a (0 1 0)-oriented AlCuAg surface (space group No. 44) (7.9 Å thick film) was studied in GGA-PBEsol, where its work function equals 4.1 eV.

a (1 1 1)-oriented gold surface (space group No. 225) (21.2 Å thick film) was studied in r2SCAN+D3(BJ), where its work function equals 5.2 eV. As measured, it has a work function of 5.3 eV (single crystal, (111) face).

Within WC, a (0 1 0)-oriented Au₂Ag surface (space group No. 71) (8.2 Å thick film) is found to have a work function of 4.8 eV.

a (1 1 1)-oriented fcc palladium surface (4.5 Å thick film) was studied in RPBE, where its work function equals 5.0 eV. In experiments on the (111) surface of Pd (Fm-3m), the work function is 5.67 eV ((111) face, from a review of measurements).

An ultrathin sheet of CuSnO₂ (space group No. 99) (layer count 3) was studied in PBE+U, where its work function equals 5.1 eV.

An ultrathin sheet of ordered NbMo₀.₅W₀.₅Se₄ was studied in rev-vdW-DF2, where its work function equals 5.6 eV.

An ultrathin sheet of PtPdSTe (space group No. 160) (layer count 3) was studied in r2SCAN+D3(BJ) (remark: doubtful), where its work function equals 5.7 eV.

The (001) surface of Cu (space group Fm-3m) (5.5 Å film) was studied in PBEsol+D3(BJ), where its work function equals 4.4 eV. In experiments on it, the work function is 4.59 eV (fcc, single crystal, (001) face).

Within BLYP, a (0 0 1)-oriented Al₆Ni₅Pd surface (space group No. 12) (12.3 Å thick film) is found to have a work function of 4.1 eV.

a (0 1 0)-oriented VTaH surface (space group No. 8) (6.4 Å thick film) was studied in GGA-PBE, where its work function equals 3.7 eV.

The (001) surface of C49 HfSi2 (space group Cmcm) (5.5 Å film) was studied in GGA-PBEsol, where its work function equals 4.4 eV. When HfSi2 (Cmcm) is measured, the work function is 4.51 eV (298 K).

a (1 1 0)-oriented Al₂CuRu surface (space group No. 123) (6.4 Å thick film) was studied in GGA-PBEsol, where its work function equals 4.8 eV.

Within GGA-PBEsol, a (110) film of Ni (about 7 Å thick, with Cu for the outermost Ni) is found to have a work function of 4.6 eV.

Within DFT-LDA, a sheet of SnGeSe4 (space group P2/m) (2 layers) (remark: doubtful) is found to have a work function of 5.9 eV.

Chlorine replacing tellurium in a sheet of HfTeS₂ (25% Cl doping) was studied in r²SCAN (remark: doubtful), where its work function equals 5.3 eV.

a (1 0 0)-oriented ZrHfC surface (space group No. 31) (6.6 Å thick film) was studied in r²SCAN, where its work function equals 3.1 eV.

a (1 1 0)-oriented ordered W₀.₅Mo₀.₅Si₂ surface (space group No. 123) (9.0 Å thick film) was studied in DFT-LDA, where its work function equals 4.5 eV.

Within r2SCAN+rVV10, a (1 0 0)-oriented ordered W₀.₅Mo₀.₅N surface (space group No. 44) (7.2 Å thick film) is found to have a work function of 4.6 eV.

Within GGA-PBEsol, a (1 0 0)-oriented NiTh surface (space group No. 62) (6.9 Å thick film) is found to have a work function of 2.8 eV.

a (101̄0)-oriented Ti₂CN surface (space group No. 166) (4.3 Å thick film) was studied in GGA-PBEsol, where its work function equals 4.0 eV.

The (11-20) surface of ZnFeTe2 (space group P-3m1) (8.3 Å film) was studied in GGA-PBE (remark: doubtful), where its work function equals 4.5 eV.

a (112̄0)-oriented 1T-nickel ditelluride surface (3.9 Å thick film) was studied in r²SCAN, where its work function equals 4.5 eV. Experiment gives NiTe2 (P-3m1) a work function of 4.5 eV (single crystal, (0001) face, 300 K, low-energy cutoff in two-photon photoemission).

Niobium replacing tungsten in a sheet of WSeTe (on 1 of 12 sublattice sites) was studied in vdW-DF-cx (remark: doubtful), where its work function equals 5.5 eV.

a (1 0 1)-oriented Re₂B surface (space group No. 140) (5.2 Å thick film) was studied in DFT-LDA, where its work function equals 5.1 eV.